Computed values

crystal, space group, case, method, result, experiment
Al₄CrH₅O₁₀, Cm, -, a switching path (energies and Berry phases in r2SCAN+rVV10), intrinsic coercive field 6.7 MV/cm, -
MgNbPt, F4̄3m, "wavelength: 633, thickness: 10", "PBE, for the best-conducting or the mean polarisation", lowest plasmon resonance energy (max-conductivity or avg. polarization) 13.76 eV, -
β-AuTi₃, Pm3̄n, -, DFT-PBEsol, logarithmic average phonon frequency ω_log 22.0 meV; clean-limit London penetration depth 66 nm; intrinsic coherence length ξ0 1002 nm; twice the first moment of the Eliashberg function α²F(ω) 227 meV², -
B2 AuCd, Pm3̄m, -, DFT-r2SCAN, formation enthalpy -0.21 eV per atom, formation enthalpy -37.8 kJ/mol
Br₆Cs₂SbTl, Fm3̄m, -, DFT-HSE06, formation enthalpy -1.26 eV per atom, -
LiOCN, R3m, -, DFT-r2SCAN, calculated density 1.88 g/cm³; E_compound − E_competing phases 102 meV per atom, -
ThRu3Si2, P6/mmm, "wavelength: 633, thickness: 10", "PBE, for the best-conducting or the mean polarisation", lowest plasmon resonance energy (max-conductivity or avg. polarization) 16.67 eV, -
TaSeS, P3m1, -, vdW-DF3-opt2, calculated density 7.97 g/cm³; E_compound − E_competing phases 33 meV per atom; electronic DOS g(EF) 0.53 per eV per atom, -
Cu₅Lu₆NiSi₆, P6̄2m, -, DFT-r2SCAN, "solar absorptivity of a planar surface 42 %; −Re(ε)/Im(ε) at a wavelength of 633 nm 0.60; reflectance at 633 nm 63 %; reflectance contrast between polarisations at 633 nm 11 points; ωp,mid/ωp,max (principal values) 1", -
AlMgO₄Sc, R3m, -, "r2SCAN, of the electrons alone, at long wavelengths", n 1.848; birefringence magnitude 0.104, "AlMgO4Sc (YbFe2O4 type, R-3m): refractive index 1.8237 (single crystal, at 900 nm, in the basal plane, variable angle spectroscopic ellipsometry)"
Ba3Ag2, I4/mmm, -, DFT-PBEsol, logarithmic average phonon frequency ω_log 6.1 meV; clean-limit London penetration depth 72 nm; intrinsic coherence length ξ0 636 nm; twice the first moment of the Eliashberg function α²F(ω) 25 meV², -
K₂NaO₃Sc, Cmme, -, r2SCAN+rVV10, formation enthalpy -2.31 eV per atom, -
BiS₂Ta, P6̄m2, "wavelength: 633, thickness: 10", r2SCAN+rVV10, solar absorptivity of a planar surface 46 %; light transmittance τv of a layer of thickness 10 nm under daylight illumination 44 %; width of the photon-energy interval showing hyperbolic behaviour 0.56 eV; reflectance contrast between polarisations at 633 nm 24 points, -
Nb₄C₃H, Pm3̄m, -, isotropic Eliashberg theory in PBEsol, isotropic Eliashberg Tc 4.6 K, -
Bi₂O₃Pb₃, P2₁/m, -, r2SCAN+rVV10, formation enthalpy -0.88 eV per atom, -
Zr3Nb6Ge2C7, R-3m, -, "PBEsol, Reuss's bound at 300 K", Reuss-averaged bulk modulus at 300 K (PBEsol) 224.9 GPa, -